Simulation summary

Task: estimate the vdW-DF3-opt2 result for WS2 in P-62c.
Answer: volume 18.6 Å³ per atom
Experiment gives WS2 (R3m) a volume of 17.74 Å³/atom (diffraction).